Calculated properties

Ca2CoMoO6 (space group I4/m) was studied in r2SCAN meta-GGA, where its magnetic moment per atom equals 0.00 μB per atom.
Within PBE+D3(BJ), AuScF4 (space group Cmmm) is found to have an a of 7.711 Å, a b lattice parameter of 8.144 Å, a lattice parameter c of 3.193 Å, a ρ of 5.266 g cm⁻³ and a mean nearest-neighbor separation of 2.089 Å.
HgPbSSe (space group P3m1) was studied in DFT (PBE) (remark: without LO-TO splitting), where its maximum zone-center phonon frequency (no LO-TO splitting) equals 231 cm^-1.
ordered Ge0.75Si0.25 (space group P-4m2) was studied in DFT-LDA, where its bulk modulus B_0 equals 79 GPa.
Nb3V2N5 (space group R-3m) was studied in PET-OMat-S (machine-learned potential), where its cell volume per atom equals 10.2 Å^3/atom.
Within DFT-LDA, ZrF4 (space group P2/c) (remark: doubtful) is found to have an orientationally averaged effective hole mass (harmonic average) of 4.486 m₀.
Within r2SCAN meta-GGA, Sb2TiAlO6 (space group Pmm2) (at 7.5 GPa) is found to have a calculated bandgap energy of 0.00 eV.
Within PBEsol+D3(BJ), w-BN (+3% uniaxial strain along [0001]) is found to have a static dielectric constant κ of 7.0. Experiment gives unstrained BN (phase not stated) a static permittivity of 4.15 (283 K, at 1 MHz).
Within PET-OMat-S (machine-learned potential), PbSi7C5Ge3 (space group Pm) (remark: doubtful: the cell isn't fully relaxed) is found to have a formation energy of 0.27 eV per atom.
Within PET-MAD-S 1.6 (machine-learned potential), TiTa (space group P3m1) is found to have a formation energy of 0.13 eV per atom.
MoSnSi (space group P3_212) (-3% biaxial strain in the (0001) plane) was studied in DFT (PBEsol), where its strain perpendicular to the (0001) plane equals 2.034 %.
WP2 (space group C2/m) (+3% uniaxial strain along [010]) was studied in DFT (PBEsol), where its a equals 8.443 Å, its b lattice parameter equals 3.244 Å, its lattice parameter c equals 7.397 Å, its ρ equals 9.242 g cm⁻³, its mean nearest-neighbor separation equals 2.385 Å and its d_min(P–first shell) equals 2.194 Å. As measured, WP2 (alpha, monoclinic OsGe2-type, C2/m) has a = 8.49, b = 3.162, c = 7.456 Å (single crystal, single-crystal X-ray diffraction, on the paper's own axes). As measured, unstrained WP2 (α, C2/m) has a density of 9.3 g/cm³.